Calculated properties

Crystal; Symmetry; Case; expt.; Theory; Remark; Result
ordered Rb0.5Na0.5MgP; P4mm; -; -; PBEsol; -; lowest optical phonon at the zone centre (negative if imaginary) 85.92 cm⁻¹
AgLaTe2; R-3m; -; -; r²SCAN; -; "density 6.566 g/cm³; mean distance to the nearest neighbour 3.145 Å; lattice constant a 4.615 Å; lattice constant c 20.65 Å; mean distance from the Ag site to its 6 nearest neighbours 3.117 Å"
InCdBiBr2Cl4; C2; -; -; PET-OMAD-S (machine-learned potential); -; volume 32 Å³/atom
ordered GaTe0.25S0.75; P3m1; -0.75% biaxial strain in the (0001) plane; -; r²SCAN+rVV10; -; volume 23 Å³/atom
ZrO2; P42/nmc; +2% uniaxial strain along [001]; ZrO2 (tetragonal, P42/nmc): smallest direct gap 5.87 eV (film, nanostructure, 5 nm layers in Al2O3 nanolaminate, Al2O3 absorption subtracted, optical transmission and reflection); HSE06; -; calculated smallest direct gap 5.856 eV
N2Se3O; Cc; -; -; rVV10; doubtful; hole mass (harmonic mean over directions) 2.320 m_e
zinc diphosphide; P6_3/mmc; on the lattice of HgP2; unstrained ZnP2 (P41212): band gap 2.18 eV (single crystal, 293 K); BEEF-vdW; doubtful: it relaxed to a cell whose proportions differ from the given one's by over 8%; calculated band gap 0.0 eV
SrCaMgAsSb; Cmc21; -; -; PBEsol; doubtful: two programs disagree under PBEsol; hole mass (harmonic mean over directions) 1.310 m_e
Sr2AlVO6; Fm-3m; -; -; r²SCAN; -; elastic Debye temperature 720.1 K
HfZrCSi; Pmn2_1; -; -; PBEsol; -; formation energy -0.5 eV/atom
Ca2HfOS3; Immm; -; -; r²SCAN; -; electron effective mass 0.47 m_e
Mn2FeCoAl8; I4/mmm; -; -; AM05; -; "density of states within about 0.4 eV of the Fermi level 0.572 states/eV per atom; spin polarisation near the Fermi level -27.54 %; largest spin moment on one atom 0.965 μB"